DFT results

| formula | symmetry | case | functional | remark | result | expt. |
|---|---|---|---|---|---|---|
| Ba4Pt2AuZn | P-6m2 | +2.4% biaxial strain in the (11-20) plane | DFT-HSE06 | - | density of electronic states g(E) within roughly 0.2 eV on either side of the Fermi level 0.566 states/eV per atom | - |
| AuSnSb | F-43m | - | DFT-HSE06 | - | calculated VBM–CBM gap 0.0 eV | - |
| Zr2Zn3Al3 | Pmmm | +1.5% biaxial strain in the (100) plane, other dimensions held | DFT-r2SCAN | - | density of electronic states g(E) within roughly 0.2 eV on either side of the Fermi level 0.287 states/eV per atom; energy relative to the unstrained structure 5.881 meV/atom; average in-plane stress (tensile positive) 3.769 GPa | - |
| C2H12B2N2 | P21/c | - | r2SCAN+rVV10 | - | m_h* (harmonic average over directions) 1.921 m_0 | - |
| WNi8 | I4/mmm | -2.4% uniaxial strain along [100] | DFT-HSE06 | - | average volume per atom 11 Å³ per atom | - |
| Zn2GeSiAs4 | P1 | - | PET-OMat-S (machine-learned potential) | without LO-TO splitting | highest Γ-point phonon frequency 378 cm^-1 | - |
| CmPt2 | Fd-3m | at 3 GPa | WC | - | net magnetic moment μ 2.3 Bohr magnetons per atom | - |
| layered perovskite Sr2VO4 | - | -1% biaxial strain in the (100) plane | DFT-HSE06 | - | net magnetic moment μ 0.1 Bohr magnetons per atom | - |
| ordered AgAlSTe0.5Se0.5 | P1 | P1 order with 50% unlike pairs | r2SCAN0 | - | calculated VBM–CBM gap 1.4 eV | - |
| AuMnS2 | C2/c | on the lattice of AuCoS2 | DFT-PBEsol | - | mean nearest-neighbor separation 2.264 Å; ⟨d⟩ from the Mn site to its 6 NNs 2.269 Å | - |
| hexagonal vanadium diboride | - | - | DFT-HSE06 | - | elastic constant C13 126.0 GPa; elastic constant C33 571.1 GPa; elastic constant C44 245.9 GPa; Poisson's ratio ν_H in the Hill approximation 0.163; v_L (polycrystal) 11.34 km/s; shear sound speed (polycrystalline) 7.199 km/s | - |
| MnSnCl6 | P312 | - | PBEsol+U+SOC | not the ground state | largest on-site spin moment 4.580 Bohr magnetons; maximum absolute site-resolved orbital moment m_orb 0.001 Bohr magnetons | - |
| Sr4Ti3O10 | I4/mmm | at 3 GPa | DFT-PBEsol | - | average volume per atom 12 Å³ per atom | - |
| tetragonal yttrium dicarbide | I4/mmm | - | DFT-r2SCAN | - | density of electronic states g(E) within roughly 0.2 eV on either side of the Fermi level 0.242 states/eV per atom; average band velocity magnitude at E_F 9.649 10⁵ m/s | - |
| TiWSe4 | P2/m | - | DFT (LDA) | - | calculated VBM–CBM gap 0.0 eV | - |
| V2MoO8 | Cmm2 | -1% biaxial strain in the (010) plane | PET-OMAD-S (machine-learned potential) | - | energy relative to the unstrained structure 1.406 meV/atom; average in-plane stress (tensile positive) -1.777 GPa | - |
| vacancy-ordered double perovskite cesium hexachloroplatinate | - | +0.8% uniaxial strain along [110] | DFT-HSE06 | - | calculated lowest direct bandgap 3.455 eV | unstrained Cs2PtCl6 (Fm-3m): optical gap = 2.16 eV (powder) |
| CoNi4Cu3 | Cmmm | - | r2SCAN+rVV10 | - | calculated VBM–CBM gap 0.0 eV | - |
| Ta2Se3 | P21/m | +1% uniaxial strain along [100] | DFT-PBEsol | - | density of electronic states g(E) within roughly 0.2 eV on either side of the Fermi level 0.372 states/eV per atom; energy relative to the unstrained structure 0.662 meV/atom; applied uniaxial stress (σ > 0 for tension) 1.130 GPa | - |
| Sb3S3O2 | I4/mmm | - | rev-vdW-DF2 | - | calculated VBM–CBM gap 0.0 eV | - |
| PbSn2HgSe4 | Imma | Imma order with 62% unlike pairs | DFT-HSE06 | - | calculated VBM–CBM gap 0.0 eV | - |
| Mn2CoIn | F-43m | - | PBEsol+DMFT | - | largest local d moment surviving at long times in the paramagnet 3.273 Bohr magnetons; maximum equal-time d-shell moment 3.494 Bohr magnetons | - |
| Cd4MnS4Se | I-4 | spins alternating (110) planes | DFT-r2SCAN | - | largest on-site spin moment 4.371 Bohr magnetons; energy referenced to the solution from a ferromagnetic initial guess -1.41 meV per Mn atom | - |
| ordered MoSnS3.5Se0.5 | P3m1 | at 1 GPa | HISS | - | calculated VBM–CBM gap 0.0 eV | - |
| nickel carbide (Ni3C) | P6322 | +2.25% biaxial strain in the (10-10) plane | DFT-PBEsol | - | density of electronic states g(E) within roughly 0.2 eV on either side of the Fermi level 0.652 states/eV per atom; energy relative to the unstrained structure 8.709 meV/atom; average in-plane stress (tensile positive) 6.604 GPa | - |
| NaSnSb | P63mc | on the lattice of NaGeSb | DFT (LDA) | - | density of electronic states g(E) within roughly 0.2 eV on either side of the Fermi level 0.101 states/eV per atom | - |
| RuCo2Ni2Si10 | R3m | - | MACE-MPA-0 (machine-learned potential) | - | lowest zone-center optical phonon frequency (negative if imaginary) 55.52 cm^-1 | - |
| ordered LaTiHf0.5Zr0.5Pt2 | C222 | - | OFR2 | - | density of electronic states g(E) within roughly 0.2 eV on either side of the Fermi level 0.788 states/eV per atom | - |
| Ru2VO6 | Cmmm | - | DFT (LDA) | doubtful: it includes the strain energy of another functional's geometry | ΔE relative to the P42/mnm configuration 0.733 meV/atom | - |
| Ti2GaC | R3m | +2% uniaxial strain along [1-100] | DFT-r2SCAN | - | density of electronic states g(E) within roughly 0.2 eV on either side of the Fermi level 0.295 states/eV per atom; average band velocity magnitude at E_F 4.762 10⁵ m/s; energy relative to the unstrained structure 4.968 meV/atom; applied uniaxial stress (σ > 0 for tension) 5.695 GPa | - |
| Hf2Si | I4/mcm | - | SCAN | - | density of electronic states g(E) within roughly 0.2 eV on either side of the Fermi level 0.390 states/eV per atom | - |
| huanzalaite (magnesium tungstate) | - | -1.5% uniaxial strain along [010] | DFT-PBEsol | - | average volume per atom 11 Å³ per atom | unstrained MgWO4 (P2/c): volume = 11.00 Å³/atom (diffraction) |